## La2AgF8 (C2/m)
r2SCAN meta-GGA results
calculated band gap Eg: 0.0 eV

## ordered PbGeSe0.5Te1.5 (R-3m)
HSE06 hybrid DFT results
calculated band gap Eg: 0.6 eV

## TiMoS2Te2 (P-6m2)
optB88-vdW results
calculated band gap Eg: 0.0 eV

## ordered HgS0.2Se0.8 (I-4)
HISS results
calculated band gap Eg: 0.2 eV

## rock-salt GeTe
HSE06 hybrid DFT results
calculated band gap Eg: 0.7 eV
experiment: GeTe (R3m): optical gap 0.8 eV (crystalline, approximate absorption edge, probably Burstein-shifted above the true gap)

## Ag2GeSeTe2 (Cmc21)
BEEF-vdW results
remark: doubtful: the gap is so narrow that the bands may be crossed or inverted
calculated band gap Eg: 0.0 eV

## ordered Mg0.25Hg0.75S (P-43m)
GW (G₀W₀@r2SCAN) results
calculated band gap Eg: 1.3 eV

## GaAl2N3 (P3m1), external pressure of 4.5 GPa
HSE06 hybrid DFT results
calculated band gap Eg: 4.3 eV
experiment: GaAl2N3 (alloy, P63mc): band gap 4.87 eV (film, optical transmittance and reflectance)

## TiAuInGa (Pmmm)
HSE06 hybrid DFT results
calculated band gap Eg: 0.0 eV

## Sc2BiAs (R-3m)
HSE06 hybrid DFT results
calculated band gap Eg: 0.0 eV

## YScIn2N4 (R-3m), +1.6% strain applied along the [0001] axis
HSE06 hybrid DFT results
calculated band gap Eg: 3.0 eV

## TiPdNiAu (I-4m2)
WC results
calculated band gap Eg: 0.0 eV

## C6N4 (P21/c), external pressure of 2 GPa
HSE06+D3(BJ) results
calculated band gap Eg: 2.9 eV

## ZrAuCu2 (Pmm2), same cell size and shape as ZrAuAg2
HSEsol+SOC results
calculated band gap Eg: 0.0 eV

## Ge3C5 (P1)
HSE06 hybrid DFT results
remark: doubtful
calculated band gap Eg: 0.7 eV

## KNi2Se2 (I4/mmm)
HSE06 hybrid DFT results
remark: doubtful: it relaxed to a cell whose proportions differ from the given one's by over 8%
calculated band gap Eg: 0.0 eV
experiment: band gap 0 eV (a metal, no gap)